Calculated properties

With r2SCAN+rVV10, we obtain for AgZnI3 [Cm, monoclinic] a bulk modulus K of 19 GPa. With DFT-r2SCAN, we obtain for ZnW2O6 [P42/mnm] a bulk modulus K of 223 GPa. Calculations on PbPd3O4 [Pm-3n, cubic] with DFT-PBE yield a bulk modulus K of 153 GPa. With r2SCAN+U, we obtain for CoGaAl2O6 [R3] a bulk modulus K of 253 GPa. With r2SCAN+rVV10, we obtain for sodium triborate [C2/c, monoclinic] a bulk modulus K of 62 GPa. Calculations on BeMnGeTe4 [I-4, tetragonal] with r2SCAN+rVV10 yield a bulk modulus K of 37 GPa. With DFT-r2SCAN, we obtain for Li2CaMgF6 [P2_1, monoclinic] a bulk modulus K of 66 GPa. Calculations on Ag2Cu2O3 [I4_1/amd, tetragonal] with DFT-r2SCAN yield a bulk modulus K of 126 GPa. Calculations on cubic rubidium germanium bromide [Pm-3m, cubic] with r2SCAN+rVV10 yield a bulk modulus K of 27 GPa. With DFT-PBE, we obtain for BaNdCr2O6 [P4/mmm, tetragonal] a bulk modulus K of 177 GPa. Calculations on YRuCuP2 [P4/nmm, tetragonal] (nonmagnetic calculation) with DFT-r2SCAN yield a bulk modulus K of 136 GPa. Calculations on K2Na8O5 [R-3m, rhombohedral] with r2SCAN+rVV10 yield a bulk modulus K of 21 GPa. With r2SCAN+rVV10, we obtain for β-silver gallium oxide a bulk modulus K of 93 GPa. As measured, AgGaO2 (delafossite, R-3m) has a bulk modulus of 172 GPa (powder, high-pressure X-ray diffraction). With DFT-r2SCAN, we obtain for K2NpO4 [I4/mmm, tetragonal] a bulk modulus K of 65 GPa. With DFT-r2SCAN, we obtain for Cr2CoAl2Si4 [I4/mmm, tetragonal] a bulk modulus K of 185 GPa. With DFT-r2SCAN, we obtain for palladium silicide [I4/mmm, tetragonal] (nonmagnetic calculation) a bulk modulus K of 176 GPa. Calculations on α-tantalum metal with DFT-PBE yield a bulk modulus K of 196 GPa. As measured, it has a bulk modulus of 196 GPa (298 K). Calculations on Li2SrPb [Fm-3m, cubic] with r2SCAN+rVV10 yield a bulk modulus K of 31 GPa. Calculations on BeAuF5 [C2/c] with r2SCAN+rVV10 yield a bulk modulus K of 56 GPa. Calculations on KCeS2 [R-3m, rhombohedral] with DFT-r2SCAN yield a bulk modulus K of 41 GPa. With DFT-PBE, we obtain for LiHoS2 [R-3m, rhombohedral] a bulk modulus K of 49 GPa. With DFT-r2SCAN, we obtain for HfAg [P4/nmm, tetragonal] a bulk modulus K of 127 GPa. Calculations on Ba2CdBi2 [Ibam, orthorhombic] with r2SCAN+rVV10 yield a bulk modulus K of 32 GPa. Calculations on SrAg2Ta2O7 [I4/mmm, tetragonal] with r2SCAN+rVV10 yield a bulk modulus K of 167 GPa.